Calculated properties

NaCsGeF6 in No. 216 by DFT (PBEsol) => a-axis lattice constant 8.496 Å, crystal density 3.710 g/cm^3, ⟨dNN⟩ 2.027 Å
Ga3AsSb2 in No. 44, -1.6% uniaxial strain along [100] by DFT (PBE) => a-axis lattice constant 4.223 Å, unit cell dimension b 12.86 Å, unit cell dimension c 6.087 Å, crystal density 5.300 g/cm^3, ⟨dNN⟩ 2.554 Å, minimum first-shell distance around Ga 2.494 Å
Ba3ZrTi2O9 in No. 99, -1.2% biaxial strain in the (001) plane by DFT (PBEsol) => a-axis lattice constant 4.016 Å, unit cell dimension c 12.37 Å, crystal density 6.184 g/cm^3, ⟨dNN⟩ 2.128 Å, minimum first-shell distance around Ba 2.763 Å, longest Ba bond length in the first coordination shell 3.109 Å
CrBO3 in R-3c by r2SCAN meta-GGA => a-axis lattice constant 4.587 Å, unit cell dimension c 14.28 Å, crystal density 4.243 g/cm^3, ⟨dNN⟩ 1.503 Å; vs experiment: a = 4.573, c = 14.23 Å (diffraction)
ordered Mg0.5Zn0.5O in No. 8 by DFT (PBE) => a-axis lattice constant 11.86 Å, unit cell dimension b 3.301 Å, unit cell dimension c 5.673 Å, crystal density 4.126 g/cm^3, ⟨dNN⟩ 1.988 Å, β (conventional cell) 118.1 deg
WMoO6 in Pm, +3% biaxial strain in the (001) plane by rVV10 => a-axis lattice constant 3.992 Å, unit cell dimension b 3.858 Å, unit cell dimension c 7.016 Å, crystal density 5.958 g/cm^3, ⟨dNN⟩ 1.798 Å, minimum first-shell distance around O 1.688 Å
Ti4CrFe2Ni in No. 160 by DFT (PBE) => a-axis lattice constant 4.227 Å, unit cell dimension c 20.57 Å, crystal density 6.479 g/cm^3, ⟨dNN⟩ 2.543 Å
Ba2SrTi3O9 in No. 99, -2.4% biaxial strain in the (001) plane by DFT (PBE) => a-axis lattice constant 3.877 Å, unit cell dimension c 13.05 Å, crystal density 5.499 g/cm^3, ⟨dNN⟩ 2.051 Å, minimum first-shell distance around Sr 2.629 Å, longest Sr bond length in the first coordination shell 3.063 Å
ErCr4Ga8 in I4/mmm by DFT (PBE) => a-axis lattice constant 8.874 Å, unit cell dimension c 5.086 Å
La3In4Ge in No. 140, +1.5% biaxial strain in the (110) plane by DFT (PBEsol) => a-axis lattice constant 8.522 Å, unit cell dimension c 12.18 Å, crystal density 7.130 g/cm^3, ⟨dNN⟩ 3.027 Å, minimum first-shell distance around In 2.938 Å, longest In bond length in the first coordination shell 3.589 Å; vs experiment: unstrained La3In4Ge (I4/mcm): a = 8.517, c = 11.902 Å (single crystal, single-crystal X-ray diffraction)
ordered MoS1.5Te0.5 in No. 156 by rVV10 => a-axis lattice constant 3.306 Å, unit cell dimension c 12.86 Å, crystal density 5.670 g/cm^3, ⟨dNN⟩ 2.498 Å
ZrWO5 in Pm by r2SCAN meta-GGA => a-axis lattice constant 3.883 Å, unit cell dimension b 3.794 Å, unit cell dimension c 6.554 Å, crystal density 6.152 g/cm^3, ⟨dNN⟩ 1.897 Å, β (conventional cell) 96.98 deg